DFT results

Task: estimate the GGA-PBEsol result for rhombohedral Li5Tl2 [R-3m].
Answer: atomic volume 18.1 A^3/atom
In the lab, Li5Tl2 (R-3m) shows a volume of 18.71 Å³/atom (diffraction).

Q: What does r2SCAN+rVV10 give for orthorhombic NaTmTi2O6 [Pmn21]?
A: The mass density is 5.96 g/cm³ and the energy above the convex hull of competing phases is -3 meV/atom.

Q: What does r²SCAN give for rhombohedral Al3NbO6 [R3m]?
A: The atomic volume is 9.6 A^3/atom.

Q: What does r2SCAN+rVV10 give for cubic KF [Pm-3m]?
A: The wavenumber of the lowest optical phonon at the Γ point is 178 cm⁻¹ and the max. Gamma-point phonon frequency (incl. LO/TO splitting) is 333 cm⁻¹.

Q: What does r²SCAN give for MgGeN2 [I-42d]?
A: The atomic volume is 11.7 A^3/atom.

Task: estimate the r²SCAN result for orthorhombic LiCuHfS3 [Cmc21].
Answer: m*e along the lightest axis 0.25 m_e, electron effective mass in the heaviest direction 5.92 m_e, electron density-of-states effective mass 1.26 m_e, energy separation to the next conduction band at the CBM 0.09 eV, smallest vertical gap to the next band up among states near the conduction band edge 0.00 eV and smallest principal effective mass of holes 0.31 m_e

Task: estimate the r2SCAN+rVV10 result for tetragonal LuThO3Br [P4/nmm] (remark: without LO-TO splitting).
Answer: highest phonon wavenumber at q = 0 (without LO–TO splitting) 598 cm⁻¹

Q: What does the Wannier-Mott model (on r2SCAN's masses and permittivity) give for beta-Ga2Se3 [Cc]?
A: The Wannier exciton Bohr radius aX is 25.8 Å and the excitonic binding energy EB from the Mott–Wannier model is 0.042 eV.